{"compound": "Na2AlInSi4O12", "space_group": "C2", "method": "r2SCAN", "calculated widest gap near the Fermi level [eV]": 4.928, "calculated gap between filled and empty levels [eV]": 4.928}
{"compound": "R-diniobium pentoxide", "method": "PBEsol", "remark": "doubtful: it includes the strain energy of another functional's geometry", "energy of formation [eV/atom]": -2.72, "lab value": "Nb2O5 (phase not stated): formation enthalpy -1940 kJ/mol"}
{"compound": "3R-tungsten(IV) sulfide", "space_group": "R3m, rhombohedral", "method": "SCAN", "hole mass (harmonic mean over directions) [m_e]": 0.661, "lab value": "WS2 (single layer, P63/mmc): hole mass 0.39 m_e (monolayer, film, 300 K, parabolic fit of ARPES bands)"}
{"compound": "C15 YRh₂", "method": "PBE", "density of states within about 0.4 eV of the Fermi level [states/eV per atom]": 0.699}
{"compound": "Ni₂TiSnO₆", "space_group": "R3, rhombohedral", "method": "PBEsol", "largest spin moment on one atom [μB]": 1.515}
{"compound": "alpha-quartz silicon(IV) oxide", "space_group": "P3₂21, trigonal", "system": "(0001) facet, film 5.4 angstroms in thickness", "method": "PBE+D3(BJ)", "electron affinity [eV]": 4.25, "lab value": "SiO2 (phase not stated): electron affinity 0.9 eV"}
{"compound": "ZrTiInC", "space_group": "P6̄m2, hexagonal", "system": "neutral interstitial N, supercell size: 32 atoms", "method": "PBEsol", "largest shift of a host atom [Å]": 0.415}
{"compound": "ilmenite-type lithium metaniobate", "space_group": "R3̄, rhombohedral", "system": "(101̄1) facet, film 17.3 angstroms in thickness", "method": "PBE", "surface energy [J/m2]": 0.63}
{"compound": "WTi₃C₄", "space_group": "R3̄m, rhombohedral", "method": "r2SCAN", "lattice constant a [Å]": 3.058, "lattice constant c [Å]": 30.12}
{"compound": "wolframite-type ScTaO4", "space_group": "P2/c", "system": "neutral Ta-on-Sc antisite, 24-atom cell, from the pure elements", "method": "MACE-MPA-0 (machine-learned potential)", "defect formation energy [eV]": 3.48}
{"compound": "Ti2C", "space_group": "C2/m", "system": "P substituting for C, 1 in 12", "method": "PBE", "substitution energy [eV]": 0.62}
{"compound": "RuIr", "space_group": "P4/mmm, tetragonal", "system": "(1 1 0) facet, film 9.5 angstroms in thickness", "method": "PBEsol", "mean distance to the nearest neighbour [Å]": 2.619, "distance between the film's outermost nuclei [Å]": 7.472, "shortest distance between two atoms [Å]": 2.594}